First-principles data

According to r²SCAN+D3(BJ), S (sulfur) (P-1) (P = 1 GPa) has a volume of 24.3 Å³/atom. When S (Fddd) at ambient pressure is measured, the volume is 25.76 Å³/atom (298 K, diffraction).
According to r²SCAN, PdCu4Mg3Zn (Fmm2) (remark: doubtful: the k-mesh, or the interpolation on it, may be too coarse) has a density of states within about 0.2 eV of the Fermi level of 0.300 states/eV per atom.
According to rev-vdW-DF2, Cd2Hg2STe3 (P3m1) (+1% biaxial strain in the (0001) plane) has an energy relative to the unstrained cell of 1.364 meV/atom and a mean in-plane stress, positive in tension of 0.648 GPa.
At the r²SCAN+rVV10 level, N2OTaY (Pmc21) (P = 10 GPa) shows a computed band gap of 2.44 eV. Experiment gives N2OTaY (alloy, Pnma) at ambient pressure a band gap of 2.1 eV (diffuse reflectance).
According to PBEsol, CuLi7 (Cmmm) (using the Ag7Cu cell parameters) has a density of states within about 0.2 eV of the Fermi level of 0.417 states/eV per atom, a shear modulus (Hill average) of 7.05 GPa, a Young's modulus (Hill average) of 19.19 GPa, a Poisson's ratio (Hill average) of 0.361, a longitudinal speed of sound in a polycrystal of 4.730 km/s and a transverse speed of sound in a polycrystal of 2.204 km/s.
At the LDA level, AgAu4Hf (C2/m) shows a density of states within about 0.2 eV of the Fermi level of 0.430 states/eV per atom.
At the PET-OMat-S (machine-learned potential) level, W3Ti2Si2C7 (R3m) (-1% uniaxial strain along [0001]) shows a volume of 12.3 Å³/atom.
At the PET-OMat-S (machine-learned potential) level, Nb7Mn (I4/mmm) (remark: without LO-TO splitting) shows a top optical phonon of 233 cm-1.
At the r²SCAN level, CuF2O3W (P21/m) (P = 8 GPa) shows a net moment of 0.14 μB/atom.
At the r²SCAN level, MoPd8V (P4/m) shows an elastic constant C33 of 276.3 GPa, an elastic constant C44 of 112.3 GPa, a Poisson's ratio (Hill average) of 0.337, a longitudinal speed of sound in a polycrystal of 5.252 km/s, a transverse speed of sound in a polycrystal of 2.603 km/s and an elastic Debye temperature of 355.8 K.
At the PBEsol+DMFT level, Au6Fe2Li (C2/m) (using the Fe2Au6Cu cell parameters) shows a largest lasting moment of a d shell in the paramagnet of 2.725 μB and a largest instantaneous moment of a d shell of 2.837 μB.
According to SCAN+rVV10, As (arsenic) (Pm-3m) (remark: doubtful) has a density of states within about 0.4 eV of the Fermi level of 0.294 states/eV per atom.
According to PBEsol+D3(BJ), In3GaTe2Se2 (R3m) (remark: doubtful: it includes the strain energy of another functional's geometry) has an energy of formation of -0.29 eV/atom.
At the r²SCAN-L level, AlMo6Si (P4/mmm) shows a volume of 15.3 Å³/atom.
At the PBEsol+DMFT level, Se8TaVZr2 (P-1) shows a largest lasting moment of a d shell in the paramagnet of 1.982 μB, a largest instantaneous moment of a d shell of 2.425 μB and a mass enhancement of the quasiparticles of 3.059.
At the optB86b-vdW level, AlCTa2 MAX phase (P63/mmc) shows a density of states within about 0.2 eV of the Fermi level of 0.346 states/eV per atom.